{"formula": "Au2Cu(0001) surface", "sg": "P-3m1, #164", "case": "film thickness 6.6 Å", "xc": "DFT-LDA", "remark": "doubtful: the k-mesh, or the interpolation on it, may be too coarse", "work function Φ [eV]": 5.1}
{"formula": "Sn", "case": "(100) film, about 9 Å thick, with Ge for the outermost Sn", "xc": "DFT (PBE)", "work function Φ [eV]": 4.3}
{"formula": "AlCu(10-10) surface", "sg": "R-3m, #166", "case": "film thickness 6.4 Å", "xc": "DFT (PBE)", "work function Φ [eV]": 4.3}
{"formula": "AlAs", "case": "(110) film, about 14 Å thick, with N for the outermost As", "xc": "DFT (PBE)", "work function Φ [eV]": 4.7}
{"formula": "C40 TaSi2(0001) surface", "case": "film thickness 4.4 Å", "xc": "DFT (PBE)", "work function Φ [eV]": 4.3, "measured": "TaSi2 (P6222): work function 4.71 eV (298 K)"}
{"formula": "TiSiGe(110) surface", "sg": "F222, #22", "case": "film thickness 8.4 Å", "xc": "DFT (PBEsol)", "work function Φ [eV]": 4.1}
{"formula": "IrCoAl2(110) surface", "sg": "Fm-3m, #225", "case": "film thickness 16.5 Å", "xc": "RPBE", "work function Φ [eV]": 4.8}
{"formula": "TiSi2", "case": "slab cut parallel to the (001) plane, thickness of about 7 Å, with substitution of the outermost Si by Ta", "xc": "DFT (PBEsol)", "work function Φ [eV]": 4.7}
{"formula": "trigonal Te", "sg": "P3121", "case": "(0001) surface, 7.9 Å film", "xc": "DFT-LDA", "work function Φ [eV]": 4.7, "measured": "Te (hexagonal, P3121): work function 4.95 eV"}
{"formula": "Pt2Mo-type VNi2(100) surface", "case": "film thickness 3.8 Å", "xc": "DFT (PBE)", "work function Φ [eV]": 4.5}
{"formula": "clinocervantite (SbO2)", "case": "(001) surface, film thickness 6.5 Å", "xc": "r2SCAN meta-GGA", "work function Φ [eV]": 5.1}
{"formula": "Mn2FeSn(100) surface", "sg": "Ama2, #40", "case": "film thickness 6.3 Å", "xc": "RPBE", "work function Φ [eV]": 4.0}
{"formula": "ordered NbAs0.5P0.5(100) surface", "sg": "Pmm2, #25", "case": "film thickness 15.2 Å", "xc": "DFT (PBE)", "work function Φ [eV]": 4.6}
{"formula": "Sc2AlAs3(001) surface", "sg": "Immm, #71", "case": "film thickness 17.2 Å", "xc": "DFT (PBEsol)", "work function Φ [eV]": 4.2}
{"formula": "PtPdGe2", "sg": "Pmc21", "case": "(010) surface, 12.5 Å film", "xc": "DFT (PBE)", "work function Φ [eV]": 4.7}
{"formula": "Si2CGe(11-20) surface", "sg": "P3m1, #156", "case": "film thickness 5.1 Å", "xc": "DFT (PBEsol)", "work function Φ [eV]": 5.0}
{"formula": "CoCuAl2(110) surface", "sg": "P4/mmm, #123", "case": "film thickness 6.0 Å", "xc": "PW91", "work function Φ [eV]": 4.7}
{"formula": "BiTaS4", "sg": "Cm, #8", "case": "atomically thin sheet, 1-layer slab", "xc": "PBE+D3(BJ)", "work function Φ [eV]": 6.2}
{"formula": "GeBiSbTe4", "sg": "R3m, #160", "case": "atomically thin sheet, layer count 2", "xc": "rev-vdW-DF2", "remark": "doubtful", "work function Φ [eV]": 5.4}
{"formula": "Ga2Se2Te", "sg": "R-3m, #166", "case": "atomically thin sheet, 1-layer slab", "xc": "optB88-vdW", "work function Φ [eV]": 5.5}
{"formula": "Mn3Ge(111) surface", "sg": "Pm-3m, #221", "case": "film thickness 4.1 Å", "xc": "WC", "work function Φ [eV]": 4.7}
{"formula": "LiCu2Cd(10-10) surface", "sg": "P63/mmc, #194", "case": "film thickness 7.3 Å", "xc": "DFT (PBEsol)", "work function Φ [eV]": 4.3}
{"formula": "HfNiSi2(100) surface", "sg": "Pmn21, #31", "case": "film thickness 3.8 Å", "xc": "DFT (PBEsol)", "work function Φ [eV]": 4.5}
{"formula": "Th2Al(101) surface", "sg": "I4/mcm, #140", "case": "film thickness 6.7 Å", "xc": "r2SCAN+SOC", "work function Φ [eV]": 3.2}
{"formula": "TiMo3N2(010) surface", "sg": "Imm2, #44", "case": "film thickness 6.3 Å", "xc": "r2SCAN meta-GGA", "work function Φ [eV]": 3.8}
{"formula": "LiTi2O4(010) surface", "sg": "Imm2, #44", "case": "film thickness 6.0 Å", "xc": "DFT (PBEsol)", "work function Φ [eV]": 2.6}
{"formula": "TaWSe4", "case": "atomically thin sheet", "xc": "DFT (PBEsol)", "work function Φ [eV]": 5.4}
{"formula": "CuAl4(001) surface", "sg": "I4/m, #87", "case": "film thickness 3.9 Å", "xc": "DFT (PBE)", "work function Φ [eV]": 4.3}
{"formula": "hcp Sc(0001) surface", "case": "film thickness 12.7 Å", "xc": "DFT (PBEsol)", "work function Φ [eV]": 3.5, "measured": "Sc (P63/mmc): work function 3.5 eV"}
{"formula": "delta′-Ti2N(001) surface", "case": "film thickness 11.0 Å", "xc": "DFT (PBEsol)", "work function Φ [eV]": 3.6}
{"formula": "TiSn3S7Se", "case": "Sb substituting for Sn (next to 5 S and 1 Se) in a sheet, 11.1% Sb", "xc": "r2SCAN meta-GGA", "work function Φ [eV]": 5.9}
{"formula": "NiTi2", "case": "slab cut parallel to the (111) plane, ≈10-Å-thick layer", "xc": "WC", "work function Φ [eV]": 3.0}